First-principles data

A15 IrNb3 by revTPSS => a 5.123 Å [observed: a = 5.135 Å (A15)]
L12 PtFe3 by r2SCAN+D4 => a 3.736 Å [observed: a = 3.727 Å (Cu3Au type (L1_2))]
LuNi (space group Pnma) by BEEF-vdW => a 6.927 Å, cell length b 4.123 Å, unit-cell edge length c 5.369 Å
kesterite-type ZnCu2GeS4 by optB88-vdW => a 5.360 Å, unit-cell edge length c 10.631 Å [observed: a = 5.342, c = 10.51 Å (X-ray diffraction)]
rock-salt SmTe, 4f electrons in the valence by revPBE => a 6.583 Å [observed: a = 6.595 Å (NaCl type)]
TiOCl (space group Pmmn, no. 59) by r2SCANh => a 3.398 Å, cell length b 3.764 Å, unit-cell edge length c 8.290 Å [observed: a = 3.354 Å (295 K, powder X-ray Rietveld refinement, on the paper's own axes)]
MoVO5 (space group P4/n, no. 85) by optB86b-vdW => a 6.587 Å, unit-cell edge length c 4.307 Å [observed: a = 6.608 Å]
Mo4Y2O15 (space group P21/c, no. 14) by rVV10 => a 6.859 Å, cell length b 9.679 Å, unit-cell edge length c 10.616 Å, angle β between lattice vectors a and c 105.70 ° [observed: a = 6.811, b = 9.583, c = 10.512 Å (monoclinic, single crystal, 293 K, single-crystal X-ray diffraction, on the paper's own axes)]